Zn5In2Te8 [I-4m2] by r²SCAN and r²SCAN+rVV10 → static εr 11.7
BaSi2P2 [P42mc] by DFT (r2SCAN) → static εr 16.0
beta-GaS [P63/mmc] by r²SCAN and r²SCAN+rVV10 → static εr 8.1; vs experimental value: static permittivity = 8.63 (average over crystal directions)
BiCuP2Se6 [R-3] by r²SCAN and r²SCAN+rVV10 → static εr 15.0
CsCuO2 [Cmcm] by DFT (r2SCAN) → static εr 6.9
LiEuPS4 [I41/acd] by r²SCAN and HSE06 → static εr 7.0
BaEr2S4 [Pnma] by DFT (r2SCAN) → static εr 14.3
TlBSe3 [Cc] by DFT (r2SCAN) → static εr 21.0
LaY3S6 [P21/m] by DFT (r2SCAN) → static εr 15.7
RuSi4P4 [P1] by DFT (r2SCAN) → static εr 16.4
TlSCN [Pbcm] by DFT (r2SCAN) → static εr 21.7
SrRu2O6 [P63/mcm] by r²SCAN and HSE06 → static εr 17.4
KClO3 [Pnma] by DFT (r2SCAN) → static εr 4.6; vs experimental value: KClO3 (P21/m): static permittivity = 5.1 (295 K, dielectric measurement at 2 MHz)
alpha-CoI2 [P-3m1] by r²SCAN+U+rVV10 and PBEsol+U → static εr 8.6
Cs3Fe2F9 [P63/mmc] by r²SCAN+U and HSE06 → static εr 6.8
BaMg2FeH8 [P-3m1] by DFT (r2SCAN) → static εr 12.0
Ge3TeSe2 [P3m1] by r²SCAN and r²SCAN+rVV10 → static εr 76.5
Ba2GdNbO6 double perovskite [I4/m] by r²SCAN and HSE06 → static εr 46.2; vs experimental value: static permittivity = 40 (Hakki-Coleman resonator)
AgAlTeSe [I212121] by r²SCAN and r²SCAN+rVV10 → static εr 9.1
BaTi4O9 [Pmmn] by DFT (r2SCAN) → static εr 46.1; vs experimental value: static permittivity = 38 (ceramic, at 7 GHz)
SrSe3 [P-421m] by r²SCAN and r²SCAN+rVV10 → static εr 16.1
MgTiO(BO3) [P21/c] by r²SCAN+U and HSE06 → static εr 11.4
CsHoS2 [P63/mmc] by r²SCAN and r²SCAN+rVV10 → static εr 11.3
Rb2CrO4 [Pnma] by DFT (r2SCAN) → static εr 6.6
(H3O)LiSO4 [Pna21] by DFT (r2SCAN) → static εr 6.1
Cs2AgI3 [Pnma] by r²SCAN and r²SCAN+rVV10 → static εr 5.4
AgPdRhO4 [Imma] by DFT (r2SCAN) → static εr 19.6
Suzuki phase Na6CdCl8 by DFT (r2SCAN) → static εr 5.4
Cu2CdGeSe2S2 [C2] by DFT (r2SCAN) → static εr 12.5
CaTi2O4 [Cmcm] by PBEsol+U → static εr 17.6
Cu3Zn(OH)6Cl2 [R-3m] by r²SCAN and HSE06 → static εr 7.1
CaVSb2O8 [Cmmm] by r²SCAN+U and HSE06 → static εr 21.9